MnCu4Ni3O8 in R-3m by PBE+U -> largest atomic spin magnetic moment 4.320 Bohr magnetons
V13Co3 in P4/mmm by DFT-PBEsol -> cell volume per atom 12.2 Å3/atom
WSe2, freestanding sheet by MS2 -> ΔHf -0.56 eV atom⁻¹
BSb, freestanding sheet by HSE06@PBE -> computed lowest direct band-gap energy E_dir 0.578 eV
Ta2AsP in Imm2, (100) plane strained biaxially by -0.8% by DFT-PBEsol (remark: doubtful: the k-mesh, or the interpolation on it, may be too coarse) -> DOS within ~0.2 eV of EF 0.131 states/eV per atom
La2Ru2I in P63/mmc by PET-OMat-S (machine-learned potential) -> cell volume per atom 29.1 Å3/atom
cubic elpasolite Cs2LiLaBr6 by PBE0@PBE -> computed band gap 6.35 eV
LaZnSbO in P4/nmm by DFT-PBE -> ΔHf -1.77 eV atom⁻¹
AuCuAl4 in I422, -1% uniaxial strain along [001] by EAM (force field) -> cell volume per atom 17.2 Å3/atom
Sb2Te3, freestanding sheet, biaxial strain ε∥ = -1% by PET-OMat-S (machine-learned potential) -> minimum optical phonon frequency ω_min at the Γ point (imaginary modes negative) 44.68 cm⁻¹
In3AlSb2As2 in C2, +1.6% biaxial strain in the (100) plane by DFT-HSE06 -> computed band gap 0.43 eV
WSeTe in P-6m2, (0001) plane strained biaxially by +3% by GLLB-SC -> me* 0.42 mₑ
Cs2FBr in P4/mmm by HSE06@PBE -> computed band gap 5.45 eV
GaAlN2 in Pm, -2.4% biaxial strain in the (010) plane by PET-MAD-S 1.6 (machine-learned potential) -> cell volume per atom 10.6 Å3/atom
W2Mo2Se7Te in Cm, +1.5% biaxial strain in the (100) plane, other dimensions held by HSE06@PBE -> computed band gap 1.20 eV
wurtzite MgO in P63mc, ε_[1-100] = -1.6%, uniaxial by MACE-MPA-0+D3(BJ) (machine-learned potential) (remark: without LO-TO splitting) -> top zone-centre optical mode 534 cm⁻¹ [lab value: unstrained MgO (rocksalt, Fm-3m): highest zone-centre phonon = 396 cm⁻¹ (single crystal, 300 K, infrared spectroscopic ellipsometry)]
ZrBr3 in P63/mcm, (11-20) plane strained biaxially by +0.8% by PBE+D3(BJ) (remark: doubtful) -> DOS within ~0.2 eV of EF 0.409 states/eV per atom
CsCuI3 in C2221, on the lattice of CsCuBr3 by DFT-PBEsol -> computed band gap 0.00 eV
cubic perovskite RbZnF3 by HSEsol -> computed lowest direct band-gap energy E_dir 7.498 eV
double perovskite Ca2TiSiO6 by r²SCAN+D3(BJ) (remark: doubtful) -> mh* (harmonic average over directions) 1.046 mₑ
In2GaYN4 in Pm by optB88-vdW -> cell volume per atom 15.6 Å3/atom
SnSiO4 in Pmmm by HSE06@PBE -> computed lowest direct band-gap energy E_dir 3.284 eV
Ni2PI in P-6m2 by PBE+D2 -> cell volume per atom 16.5 Å3/atom
HfSnSe2Te2 in Pm, -1.2% biaxial strain in the (100) plane by DFT (LDA) -> DOS within ~0.2 eV of EF 0.223 states/eV per atom
NaLiY2S4 in P1, Cm-ordered by mBJ -> computed band gap 2.60 eV
InAl2Sb3 in P3m1 by PBE0 -> computed lowest direct band-gap energy E_dir 1.752 eV
MgCu3O4 in Amm2 by PET-OMat-S (machine-learned potential) -> minimum optical phonon frequency ω_min at the Γ point (imaginary modes negative) 42.42 cm⁻¹
hexagonal BN, +3% [0001] uniaxial strain, lateral dimensions fixed by DFT (LDA) -> energy difference ΔE with respect to the unstrained lattice 0.451 meV/atom, uniaxial tensile stress (negative in compression) 0.705 GPa
CsGeI2Br in P4/mmm by DFT-r2SCAN -> D_calc 4.516 g cm⁻³, mean nearest-neighbour distance 3.122 angstrom, lattice constant a 5.972 angstrom, lattice parameter c 5.561 angstrom, ⟨dNN⟩ (Ge site, 6-fold coordination) 2.917 angstrom
β-Si3N4 in P63/m, at 4 GPa, started as P63/m by DFT (LDA) (remark: doubtful: it includes the strain energy of another functional's geometry) -> H − H(I-43d) -59.77 meV/atom
BAs in P63/mmc, ε_[11-20] = +4.5%, uniaxial by rev-vdW-DF2 -> minimum optical phonon frequency ω_min at the Γ point (imaginary modes negative) 30.00 cm⁻¹
In3P2Sb in I-4m2 by MACE-MPA-0 (machine-learned potential) -> bulk modulus 56 GPa